First-principles data

Compound, Symmetry, System, Functional, Computed energy band gap [eV], experiment
As1 Si1 W1, "P4/nmm, No. 129", -, r2SCAN+SOC, 0.00, -
Ba1 Cu2 Se2, "I4/mmm, No. 139", -, r2SCAN meta-GGA, 0.69, "Ba1 Cu2 Se2 (Pnma): optical gap 1.8 eV (roughly, at room temperature, by optical transmission and diffuse reflectance, on a polycrystal)"
antifluorite magnesium silicide, -, +1.6% strain applied along the [111] axis, B3LYP, 1.13, "unstrained Mg2Si (antifluorite, Fm-3m): band gap 0.77 eV (0 K)"
Li2CN2, I4/mmm, -, GW (G0W0@PBEsol), 5.94, -
layered hexagonal MgMoN2, -, under biaxial strain of -1% in the (0001) plane, DFT (PBE), 0.88, -
graphite (carbon), "P63/mmc, No. 194", at 4 gigapascals, GFN1-xTB (tight binding), 0.00, "C (graphite, P63/mmc) at ambient pressure: band gap 0.0 eV (0 K)"
tantalum phosphide (TaP), "I41md, No. 109", -, WC, 0.00, "band gap 0 eV (metallic, no gap)"
marcasite-type osmium diphosphide, "Pnnm, No. 58", -, DFT (PBE), 0.76, band gap 1.2 eV (C18)
BaGaSnH, P3m1, on the lattice of SrGaSnH, DFT (PBEsol), 0.57, -
antifluorite beryllium carbide, -, under biaxial strain of -1.6% in the (001) plane, GW (G0W0@PBE), 1.87, -
dizirconium silicide (Zr2Si), "I4/mcm, No. 140", -, DFT (PBEsol), 0.00, "band gap 0 eV (tetragonal, metallic, no gap)"
sphalerite zinc telluride, -, -, vdW-DF-C09, 1.21, "band gap 2.2 eV (cubic, 298 K)"
hcp magnesium metal, -, -, r2SCAN meta-GGA, 0.00, "band gap 0 eV (hex, a metal, no gap)"
Al1 As3 In2, "I-4m2, No. 119", -, DFT (PBEsol), 0.27, -
Hf1 Pt1 Si1, "F-43m, No. 216", "+2.4% (001) biaxial strain, out-of-plane dimension fixed", AM05+SOC, 1.05, -
half-Heusler ScNiSb, -, -, HSEsol, 0.41, band gap 0.38 eV (Arrhenius fit of resistivity)
ordered Sc0.5In0.5N, "P3m1, No. 156", under biaxial strain of +3.6% in the (0001) plane, DFT (PBE), 0.61, -
Br2 Cl1 Cs3, "P-3m1, No. 164", -, DFT (PBEsol), 4.65, -
double perovskite barium magnesium tungstate, -, at 2.5 gigapascals, DFT (PBEsol), 2.91, -
BN, F-43m, at 4 GPa, DFT (PBE), 4.48, "BN (cubic, F-43m) at ambient pressure: band gap 6.4 eV"
Cs2GeF6, Fm-3m, -, DFT (PBEsol), 6.30, -
AuCu3-type ScIn3, "Pm-3m, No. 221", -, AM05, 0.00, -
AuCu3-type YIn3, Pm-3m, -3% biaxial strain in the (001) plane, DFT-LDA, 0.00, "unstrained YIn3 (Pm-3m): band gap 0 eV (a metal, no gap)"
zinc-blende boron phosphide, "F-43m, No. 216", -, DFT (PBE), 1.23, band gap 2.0 eV (300 K)
ordered Ti0.5Zr0.5Ni, "Fm-3m, No. 225", with the lattice vectors of TiNi2Al, DFT (PBEsol), 0.00, -
half-Heusler titanium cobalt antimonide, -, under biaxial strain of +1.2% in the (001) plane, rVV10, 0.96, -
zinc-blende InP, F-43m, at 6 GPa, HSE06@PBE, 1.81, "InP (sphalerite, F-43m) at ambient pressure: band gap 1.35 eV (at Γ)"
rhombohedral BaTiO3, R3m, -, GW (G0W0@LDA), 3.93, "BaTiO3 (tetragonal, P4mm): band gap 3.3 eV"
sodium indate (NaInO2), "R-3m, No. 166", -2.25% strain applied along the [0001] axis, GLLB-SC, 4.53, "unstrained NaInO2 (rhombohedral delafossite, R-3m): band gap 3.9 eV (powder, diffuse reflectance spectroscopy)"
rock-salt BaS, Fm-3m, -, DFT (PBEsol), 2.04, "band gap 3.81 eV (NaCl structure, 2 K, indirect, X-Gamma)"
CsCl-type SbIn, "Pm-3m, No. 221", -, DFT-LDA, 0.00, "SbIn (zincblende, F-43m): band gap 0.18 eV (298 K)"
ordered Cd0.5Zn0.5S, "P-4m2, No. 115", -, GW (G0W0@PBE), 2.40, -